DFT results

C4H5N3O2 (P1), under uniaxial strain of -2% in the [010] direction; HSE06+D3; calculated lowest direct bandgap 3.351 eV; direction-averaged hole mass mh (harmonic mean) 1.574 m0; strain energy per atom 0.699 meV atom⁻¹; uniaxial normal stress (compression negative) -0.706 GPa
Ge2SSeTe2 (P2); PBEsol; median of the optical transition energies 3.398 eV
CuSiSbS (R3m); r²SCAN; crystal density 4.658 g/cm³; mean nearest-neighbor separation 2.293 Å; cell parameter a 3.961 Å; lattice parameter c 19.32 Å; ⟨dNN⟩ (Sb site, 4-fold coordination) 2.584 Å
Ti2Co3Al (R-3m); r²SCAN; volume 12.6 Å³/atom
MgPd2O3 (C2/m); PBEsol; formation energy -1.09 eV per atom
LaYLu2O6 (P4/mmm); PBEsol; direction-averaged hole mass mh (harmonic mean) 0.792 m0
Mn3Pt (P-4m2); PBEsol; formation energy -0.15 eV per atom
Au5Cu4Bi (P3m1); PET-OMAD-S (machine-learned potential); formation energy 0.06 eV per atom
B2 IrAl (Pm-3m), -0.75% uniaxial strain along [001]; OFR2 (remark: doubtful); ⟨vF⟩ 4.046 10⁵ m/s
Pd5Ag2Sb (I4/mmm); PBEsol; bulk modulus K 166 GPa
NbWMoSe6 (P3m1); OFR2; DOS within ~0.2 eV of EF 0.321 states/eV per atom
La2Ir5PtCd (Cm), under 20 GPa pressure; r²SCAN; d_max from La to its first coordination shell 3.705 Å; change in cell volume -9.739 %
C49 ZrSi2, under 20 GPa pressure; r²SCAN; volume 14.8 Å³/atom [measured: ZrSi2 (Cmcm) at ambient pressure: volume 16.79 Å³/atom (diffraction)]
C3ClN (P21/m), at 3 GPa; HLE16; CBM effective mass 1.68 m0
LuScNb2Si2 (Pmma); HSE03; calculated VBM–CBM gap 0.00 eV
Cs2PtBi2 (Cmcm), at the lattice parameters of Cs2PtSb2; TASK; CBM effective mass 0.57 m0
ordered In0.75Al0.25Sn (Cmmm); WC; calculated VBM–CBM gap 0.00 eV
Co2VSi2 (I4/mmm), at the lattice parameters of Co2ZrSi2; r²SCAN; second-order elastic constant C13 109.2 GPa; second-order elastic constant C33 235.2 GPa; second-order elastic constant C44 55.64 GPa; maximum local spin moment 2.080 μB; polycrystalline Poisson's ratio ν (Hill average) 0.307; longitudinal acoustic velocity (polycrystalline average) 6.098 km/s
Fe2PtPdNi4 (P4/mmm); LDA; net magnetic moment μ 1.15 μB per atom
NpO2F2 (R-3m), uniaxial [11-20] strain of +3%, laterally clamped; rVV10+SOC; net magnetic moment μ 0.15 μB per atom
AgAl3As2Se2 (P-4m2); WC; CBM effective mass 0.12 m0
NiAu2 (C2/m); r²SCAN (remark: doubtful); volume 15.2 Å³/atom
CrFe2AuN (P4/mmm); MVS; DOS within ~0.2 eV of EF 0.720 states/eV per atom; spin polarization around the Fermi energy -40.13 %; maximum local spin moment 2.785 μB
Ta3W5 (R32); r²SCAN; DOS within ~0.2 eV of EF 0.730 states/eV per atom
COS (R3m), under 0.5 GPa pressure; LDA; calculated lowest direct bandgap 4.383 eV
Ti4Pd3Pt (Fmm2); r²SCAN; volume 15.5 Å³/atom
Ru2In3Pb (Pmna); OFR2 (remark: doubtful: it includes the strain energy of another functional's geometry); energy relative to the Fmmm ordering 1.594 meV atom⁻¹
Ru4O5 (Cmcm); PET-OMat-S (machine-learned potential); lowest ω_opt(Γ) (< 0 if imaginary) -116.0 cm-1
Ru5Pt4 (I4/mmm); r²SCAN; volume 14.3 Å³/atom
Rb2PbBr2I2 (I4/mmm); vdW-DF3-opt2 (remark: without LO-TO splitting); highest Γ-point phonon frequency 130 cm-1
CI3F3Ge (C2/m); rVV10; crystal density 3.796 g/cm³; mean nearest-neighbor separation 1.894 Å; cell parameter a 13.03 Å; lattice constant b 10.29 Å; lattice parameter c 6.958 Å; lattice angle β of the conventional cell 101.6 degrees
ordered Hg0.75Zn0.25S (Amm2); HSE06; calculated lowest direct bandgap 0.920 eV